Task: estimate the MEAM (force field) result for Ni3Co3Fe2 in P4mm (-0.75% uniaxial strain along [110]).
Answer: energy relative to the unstrained cell 0.529 meV/atom and uniaxial stress, positive in tension -2.037 GPa

Q: What does PBE+D3(BJ) give for nevskite (BiSe) in P-3m1?
A: The volume is 29 Å³ per atom.
In the lab, BiSe (Fm-3m) shows a volume of 26.87 Å³/atom (diffraction).

Q: What does HSE06@PBE give for WMo3S8 in P63/mmc?
A: The calculated band gap is 1.3 eV.

Q: What does MACE-MPA-0 (machine-learned potential) give for NbRuSr2O6 in P4/mcc?
A: The volume is 13 Å³ per atom.

Task: estimate the MACE-MPA-0 (machine-learned potential) result for Cu2GaAl2 in P3m1.
Answer: volume 15 Å³ per atom

Q: What does GGA-PBE give for Zn5MgSe6 in Cm?
A: The formation energy is -0.8 eV per atom.

Q: What does GGA-PBEsol give for Y4MgP4O in P-43m?
A: The lattice constant a is 5.939 Å, the density is 4.120 g/cm³ and the mean distance to the nearest neighbour is 2.295 Å.

Task: estimate the PBE+D3(BJ) result for PtSnS4 in P-3m1.
Answer: elastic constant C13 23.13 GPa, elastic constant C33 30.77 GPa, elastic constant C44 16.73 GPa and Poisson's ratio (Hill average) 0.237

Task: estimate the GGA-PBE result for a 2D form of TiZrS2Se2 (+1% uniaxial strain along a shortest lattice vector).
Answer: electron affinity 5.4 eV

Q: What does GGA-PBEsol give for Ni12PtFeMn2 in Pmmm (+1% biaxial strain in the (010) plane)?
A: The lattice constant a is 3.551 Å, the lattice constant b is 6.983 Å, the lattice constant c is 7.153 Å, the density is 9.970 g/cm³, the mean distance to the nearest neighbour is 2.471 Å and the shortest distance from Fe to its first shell of neighbours is 2.446 Å.

Task: estimate the PBE+D3(BJ) result for SnMo3S4Se4 in Pmm2 (-2.25% biaxial strain in the (010) plane).
Answer: mean in-plane stress, positive in tension -3.585 GPa

Task: estimate the GGA-PBEsol result for InN.
Answer: elastic constant C44 47.88 GPa, Poisson's ratio (Hill average) 0.325, Vickers hardness (empirical estimate) 8.143 GPa, longitudinal speed of sound in a polycrystal 5.481 km/s, transverse speed of sound in a polycrystal 2.793 km/s and elastic Debye temperature 373.9 K
In the lab, it shows a Knoop hardness of 1140 kgf/mm² (wurtzite) and a Debye temperature of 660 K (298 K). In the lab, InN (P63mc) shows a C44 of 55 GPa (film, grazing-incidence inelastic x-ray scattering).

Q: What does PET-OMat-S (machine-learned potential) give for Fe2Pt3Pd3 in P4mm (+0.8% biaxial strain in the (001) plane)?
A: The volume is 15 Å³ per atom.

Q: What does GGA-PBE give for InHF2 in P4/mmm (+3% biaxial strain in the (001) plane, other dimensions held)?
A: The lowest optical phonon at the zone centre (negative if imaginary) is 101.5 cm⁻¹ and the mean electronic relative permittivity is 2.886.

Q: What does GGA-PBEsol give for Mn2Na2AsSb in P4mm?
A: The volume is 21 Å³ per atom.

Q: What does PET-OMAD-S (machine-learned potential) give for CuH2AsO4 in Pna21 (-1.5% uniaxial strain along [010])?
A: The energy relative to the unstrained cell is 0.312 meV/atom and the uniaxial stress, positive in tension is -0.536 GPa.

Q: What does HSE03 give for TiZrLaKO6 in I-4 (+3% biaxial strain in the (001) plane)?
A: The calculated smallest direct gap is 3.596 eV.

Q: What does PET-OMat-S (machine-learned potential) give for ordered PtGe0.5Si0.5 in P21/m (+1.5% biaxial strain in the (010) plane, other dimensions held)?
A: The energy relative to the unstrained cell is 6.851 meV/atom and the mean in-plane stress, positive in tension is 4.324 GPa.

Task: estimate the PBE+D3(BJ) result for SbB3N4 in Imm2.
Answer: volume 13 Å³ per atom

Q: What does GGA-PBEsol give for Al2In3N2P3 in R3m (at 2.5 GPa)?
A: The lattice constant a is 3.704 Å, the lattice constant c is 46.71 Å, the density is 4.661 g/cm³ and the mean distance to the nearest neighbour is 2.198 Å.

Q: What does r²SCAN give for Ti2SrBaO6 in P4/mmm (+3% biaxial strain in the (001) plane, other dimensions held) (remark: doubtful)?
A: The hole mass (harmonic mean over directions) is 1.210 m_e.

Q: What does DFT-LDA give for InSc6GaN8 in C2/m?
A: The formation energy is -1.8 eV per atom.

Task: estimate the GGA-PBEsol result for ordered Hf0.25Zr0.75Se2 in C2/m.
Answer: mean distance from the Se site to its 4 nearest neighbours 2.827 Å

Q: What does GGA-PBE give for ordered Hf0.5Zr0.5S2 in I41/a?
A: The volume is 21 Å³ per atom.

Task: estimate the GGA-PBEsol result for ErKH2 in P-3m1.
Answer: formation energy -0.2 eV per atom

Task: estimate the DFT-LDA result for TaAs2 in I4/mmm (on the lattice of WAs2) (remark: doubtful).
Answer: mean Fermi velocity 4.573 10⁵ m/s

Task: estimate the GGA-PBEsol result for VHfSe4 in P2/m (remark: doubtful: the average over energy may be far from the value at the Fermi level itself, and can even change the other way).
Answer: density of states within about 0.2 eV of the Fermi level 0.455 states/eV per atom and spin polarisation near the Fermi level 70.17 %

Task: estimate the PET-OMat-S (machine-learned potential) result for Ge6SSe5 in C2/m.
Answer: formation energy -0.2 eV per atom

Task: estimate the r²SCAN result for InAl5As6 in P31m (remark: without LO-TO splitting).
Answer: highest zone-center phonon 362 cm⁻¹

Q: What does CHGNet 0.3.0 (machine-learned potential) give for Be3CdO4 in Pm?
A: The volume is 10 Å³ per atom.

Q: What does r²SCAN give for hexagonal diamond Sn in P63/mmc (remark: without LO-TO splitting)?
A: The highest zone-center phonon is 195 cm⁻¹.
In the lab, Sn (beta-Sn, body-centred tetragonal, I41/amd) shows a highest zone-centre phonon of 125.1 cm⁻¹ (300 K, Raman scattering).

Task: estimate the GFN1-xTB (tight binding) result for Ag3LiI4 in C2/m (remark: without LO-TO splitting).
Answer: highest zone-center phonon 248 cm⁻¹